First-principles data

Hf2SSeTe2 in No. 156, 20% unlike-species pairs, P3m1 ordering by r2SCAN+rVV10 -> density of states within about 0.4 eV of the Fermi level 0.162 states/eV per atom
Zn2Hg2PbS5 in No. 44 by PBEsol -> volume 24 Å³/atom
NbTi3B4 in No. 6, -2.4% isotropic strain within the (010) plane by MACE-MPA-0 (machine-learned potential) -> energy relative to the unstrained cell 18.93 meV/atom, mean in-plane stress, positive in tension -12.13 GPa
ScCuO2 in No. 187 by PBE -> calculated band gap 0.0 eV; vs expt.: ScCuO2 (3-layer polytype, R-3m): optical gap 3.88 eV (powder, UV-vis absorption spectra)
PtSeTe in P3m1 by PBE+D3(BJ) -> energy of formation -0.4 eV/atom
Sb in No. 123 by WC -> density of states within about 0.4 eV of the Fermi level 0.510 states/eV per atom
Nb5Si3 in No. 193 by PBEsol -> lattice constant a 7.507 Å, lattice constant c 5.220 Å, density 7.154 g/cm³, mean distance to the nearest neighbour 2.593 Å; vs expt.: a = 7.53 Å (Mn5Si3 type, carbon-stabilised), density 7.05 g/cm³ (hexagonal, stabilized by carbon, nitrogen and boron)
B6N5P in P-6m2 by HSE06@PBE -> calculated smallest direct gap 0.581 eV
Mg3Zn2O5 in C2/m, +3% uniaxial strain along [001], other dimensions held by PBE -> calculated smallest direct gap 2.589 eV
Zr3Si5C8 in P3m1, -1% uniaxial strain along [0001] by PBE -> mean electron mass 0.93 m_e
rutile GeO2 in P42/mnm, +1.2% biaxial strain in the (001) plane by PBEsol (remark: without LO-TO splitting) -> top optical phonon 796 cm-1; vs expt.: unstrained GeO2 (rutile, P42/mnm): highest zone-centre phonon 870 cm⁻¹ (single crystal, nonpolarized backscattering Raman)
TiFe2SrO6 in No. 146 by rigid-ion Morse (force field) -> lowest optical phonon at the zone centre (negative if imaginary) 143.3 cm⁻¹
W3V2Zr in No. 65 by SevenNet-l3i5 (machine-learned potential) -> volume 16 Å³/atom
Cs4NBr in P-43m by PBEsol -> volume 66 Å³/atom
tetragonal SrZrO3 in I4/mcm, -2.4% biaxial strain in the (001) plane by CHGNet 0.3.0+D3(BJ) (machine-learned potential) -> energy relative to the unstrained cell 13.84 meV/atom, mean in-plane stress, positive in tension -6.681 GPa
Bi3SbS6, 2D form by rSCAN -> calculated smallest direct gap 1.447 eV
Be4CdS3Se2 in No. 160 by r2SCAN (remark: without LO-TO splitting) -> top optical phonon 641 cm-1
ZnSiN2 in No. 160, -1.6% isotropic strain within the (0001) plane by PBE -> lowest optical phonon at the zone centre (negative if imaginary) 161.6 cm⁻¹
MoCo2Al in P4/mmm by PBE -> density of states within about 0.2 eV of the Fermi level 0.514 states/eV per atom, mean Fermi velocity 3.741 10⁵ m/s, shear modulus (Hill average) 129.7 GPa, Young's modulus (Hill average) 324.3 GPa, elastic constant C11 403.3 GPa, elastic constant C12 104.1 GPa
Mn3Si in No. 221, lattice fixed to that of Ni3Si by LAK -> density of states within about 0.2 eV of the Fermi level 0.774 states/eV per atom, spin polarisation near the Fermi level -45.69 %, largest spin moment on one atom 2.348 μB; vs expt.: unstrained Mn3Si (D0_3, Fm-3m): ordered moment 1.72 μB (for Mn, 4.2 K, C site)
SnZrPb2O6 in No. 160, -2.25% uniaxial strain parallel to [0001] by PBE -> energy relative to the unstrained cell 3.870 meV/atom, uniaxial stress, positive in tension -3.523 GPa
MgGeO2 in No. 129 by WC -> mean electron mass 0.44 m_e
zinc blende InP in No. 216, -2.25% uniaxial strain parallel to [110] by GFN1-xTB (tight binding) -> lowest optical phonon at the zone centre (negative if imaginary) 334.8 cm⁻¹
FeRuBi2O6 in No. 146 by MACE-MPA-0 (machine-learned potential) -> elastic constant C44 45.52 GPa
MoWSe3Te, 2D form by HSE06@PBE -> calculated band gap 1.7 eV
TiNiAgO4 in No. 74 by r2SCAN -> largest spin moment on one atom 1.410 μB
anti-Ruddlesden-Popper Sr4P2O in I4/mmm, +1.5% biaxial strain in the (001) plane by PBE+D3 -> volume 27 Å³/atom
FeNi in No. 221 by r2SCAN -> net moment 1.8 μB/atom; vs expt.: Fe0.5Ni0.5 (alloy, Fm-3m): saturation moment per atom 1.56 μB (single crystal, 300 K, disordered, volume magnetization)
ReSeTe, sheet by PBEsol (remark: doubtful) -> work function 3.5 eV
GeSi2N4 in No. 6, 6 GPa by GFN1-xTB (tight binding) -> mean electron mass 0.91 m_e
Li3Ag in Fm-3m, +0.8% biaxial strain in the (001) plane by PBE+D3(BJ) -> density of states within about 0.2 eV of the Fermi level 0.367 states/eV per atom, mean Fermi velocity 7.501 10⁵ m/s, energy relative to the unstrained cell 0.116 meV/atom, mean in-plane stress, positive in tension 0.095 GPa
AlGa2As3 in No. 119, +1% isotropic strain within the (001) plane by GW (G0W0 from PBE) -> calculated band gap 1.2 eV